Hf₂Zr₂TiN₅ (C2/m, no. 12), neutral V_N (next to 2 Hf, 1 Ti and 3 Zr), 30-site supercell
functional: PBEsol
density of states within about 0.4 eV of the Fermi level: 0.369 states/eV per atom

C₃Si₂ (R3m, no. 160), neutral V_C (site 1 of 6), 40-site supercell
functional: HSEsol
computed widest gap near the Fermi level: 0.832 eV
computed gap between filled and empty levels: 0.832 eV

CdCl₂ (R3̄m, no. 166), 2D sheet, layer count 4
functional: PBE+D3(BJ)
electron affinity: 4.4 eV

MoGeSi (I4mm), (100) surface, 4.9 Å film
functional: SevenNet-0 (machine-learned potential)
surface energy: 1.3 J/m²

α-Pt₂Si, (100) surface plane, 9.8 Å thick film
functional: PBEsol
mean distance to the nearest neighbour: 2.437 Å
distance between the film's outermost nuclei: 7.998 Å
shortest distance between two atoms: 2.405 Å

thorium brannerite (ThTi₂O₆), (010) surface plane, 7.6 Å thick film
functional: LDA+U
remark: doubtful: it includes the strain energy of another functional's geometry
surface energy: 1.2 J/m²

BiTaO₄ (I4₁/amd, no. 141)
functional: PBE
lattice constant a: 7.532 Å
lattice constant c: 6.849 Å
density: 7.760 g/cm³
mean distance to the nearest neighbour: 1.954 Å
shortest distance between two atoms: 1.866 Å
observed: BiTaO4 (phase not stated): density 9.149 g/cm³ (from XRD lattice parameters)

WMoC₂ (Pmm2, no. 25), B_C (next to 2 Mo and 4 W), 1 out of 16
functional: PBEsol
substitution energy: 0.7 eV

BiSb₃Se₃Te₃, neutral V_Se (next to 2 Bi and 4 Sb) in a sheet, 20-atom supercell, referenced to the pure elements
functional: PBE
defect formation energy: 1.8 eV

Ti₂CN (R3̄m, no. 166), (112̄0) surface plane, 4.5 Å thick film
functional: r2SCAN+D3(BJ)-ATM
density of states within about 0.2 eV of the Fermi level: 0.368 states/eV per atom

TaMoS2Se2 (P3m1), P substituting for S (next to 3 Ta), 1 in 8
functional: PBE+D3(BJ)
substitution energy: 2.0 eV

rock-salt KCl (Fm-3m), Se substituting for Cl, 1 in 16
functional: PBEsol
net spin moment of the cell: 1 μB

Zn₅S₂Te₃ (R3m, no. 160), (112̄0) surface plane, 8.2 Å thick film
functional: PBEsol
surface energy: 0.3 J/m²

β-Ge₃N₄ (P6₃/m, no. 176), (0001) surface plane, 4.6 Å thick film
functional: PET-OMat-S (machine-learned potential)
surface energy: 2.0 J/m²

Ga3P2As (Cmc21), (110) surface, 7.6 Å film
functional: PBE
electron affinity: 3.7 eV

SnSiGe2 (R3m), B substituting for Si, 1 in 7
functional: PBE
substitution energy: 1.1 eV

InAl₅N₆ (Cm, no. 8), B_Al (site 4 of 5), 1 out of 10
functional: r2SCAN
remark: doubtful: it includes the strain energy of another functional's geometry
substitution energy: 3.4 eV

FeSi-type CoGe
functional: PBE
lattice constant a: 4.636 Å
observed: a = 4.631 Å (cubic B20 (FeSi type), powder, earlier published value)

Ga₂InAlO₆ (Cm, no. 8)
functional: PBEsol
mean distance from Ga to its 4 nearest neighbours: 1.921 Å

MgZn3S3Te (P3m1), neutral Te vacancy, 32-atom cell
functional: HSE06+D3(BJ)
computed widest gap near the Fermi level: 1.523 eV
computed gap between filled and empty levels: 1.523 eV

Hf3SSe5 (P3m1), As substituting for Se (site 1 of 5), 1 in 20
functional: PBE+D3(BJ)
remark: doubtful
net spin moment of the cell: 0.331 μB
largest spin moment on one atom: 0.049 μB

GeSi₂N₄ (Pm, no. 6)
functional: PBE
volume: 11 Å³ per atom

RuWO₅ (Pm, no. 6)
functional: PBE
computed band gap: 0.0 eV

KNa₃Cu₄Mo₄N₈ (I4̄m2, no. 119)
functional: PBE
volume: 15 Å³ per atom

rock-salt TiN (Fm-3m), neutral N interstitial, 54-atom cell, Ti-rich
functional: WC
remark: doubtful: it includes the strain energy of another functional's geometry
defect formation energy: 9.1 eV

PdSe (P6₃/mmc, no. 194), (112̄0) surface plane, 7.6 Å thick film
functional: PBE
remark: doubtful: it includes the strain energy of another functional's geometry
surface energy: 0.5 J/m²

Sn2Ge2S3Te (Pm)
functional: rev-vdW-DF2
volume: 25 Å³ per atom

cubic antiperovskite Ca₃SnO, neutral V_Ca, 35-atom supercell, referenced to the pure elements
functional: PBE
remark: doubtful: it includes the strain energy of another functional's geometry
defect formation energy: 2.0 eV

WN (P3̄m1, no. 164)
functional: PBEsol
lattice constant a: 2.824 Å
lattice constant c: 5.754 Å

ZnWO₄ (P2/c, no. 13), (010) surface plane, 11.4 Å thick film
functional: r2SCAN
electron affinity: 4.1 eV

As₂Sb₂Se₃Te₃ (Cm, no. 8)
functional: HSE06
remark: doubtful: the step to a band edge, which was taken from another method's bands, may not hold here
computed band gap: 0.4 eV

NiAs-type NiTe (P63/mmc), Ga substituting for Ni, under +0.5% of biaxial strain in the (0001) plane, 1 in 16
functional: rev-vdW-DF2
remark: doubtful: it includes the strain energy of another functional's geometry
substitution energy: 0.9 eV